Calculated properties

compound	space group	case	experiment	method	remark	κ<sub>ph</sub> ∥ c at room temperature [W m-1 K-1]
Mg<sub>2</sub>Hg<sub>3</sub>Zn<sub>3</sub>Te<sub>8</sub>	#156	-	-	DFT-r2SCAN	doubtful	0.811
Cd2Zn3S4Te	R3m	-	-	DFT-r2SCAN	doubtful	0.968
rhombohedral Al3GaInP5	#160	-	-	DFT-r2SCAN	doubtful	15.21
Ge2Si	I-4m2	-	-	DFT-r2SCAN	doubtful: two programs disagree under PBEsol	47.53
Hg<sub>2</sub>SnSiAs<sub>4</sub>	#82	-	-	DFT-r2SCAN	doubtful	0.864
ZnGa<sub>2</sub>GeN<sub>4</sub>	#121	+4.5% equibiaxial strain in (001)	-	DFT-r2SCAN	doubtful: two programs disagree under PBEsol	57.02
2H-SnS2	P-3m1	-	SnS2 (P-3m1): thermal conductivity 3.45 W/(m K) (nanostructure, 16 nm, in the basal plane, 295 K, microfabricated thermoelectric measurement platform)	r²SCAN+D3(BJ)	doubtful: two programs disagree under rVV10	2.240
CuInSe2	P-4m2	-	CuInSe2 (chalcopyrite, I-42d): thermal conductivity 0.09 W/(cm K)	DFT-r2SCAN	doubtful	7.402
In<sub>5</sub>GaSb<sub>6</sub>	#115	-	-	DFT-r2SCAN	doubtful	8.707
MgZn<sub>2</sub>Te<sub>3</sub>	#156	-	-	DFT-PBEsol	doubtful	8.194
CdCl2	P-3m1	-	-	r²SCAN+D3(BJ)	doubtful: two programs disagree under rev-vdW-DF2	0.881
trigonal Al4 Ga1 In1 N6	P3m1	-	-	DFT-PBEsol	doubtful	33.71
Y<sub>2</sub>CN<sub>2</sub>O<sub>2</sub>	#194	-	-	DFT-PBEsol	doubtful: two programs disagree under PBEsol	4.517
CdZnGa<sub>4</sub>O<sub>8</sub>	#160	-	-	DFT-r2SCAN	doubtful	5.480
ZnCdTe<sub>2</sub>	#115	-	Cd0.5Zn0.5Te (alloy, F-43m): thermal conductivity 2.473 W/(m K) (295 K, photopyroelectric diffusivity and effusivity)	DFT-PBEsol	doubtful: two programs disagree under PBEsol	5.692
gallium monosulfide (GaS)	#166	ε_[0001] = -1.5%, uniaxial	unstrained GaS (P63/mmc): thermal conductivity 10 W/(m K) (single crystal, in the basal plane, 295 K, steady-state heat flow)	r²SCAN+D3(BJ)	doubtful: two programs disagree under rev-vdW-DF2	3.707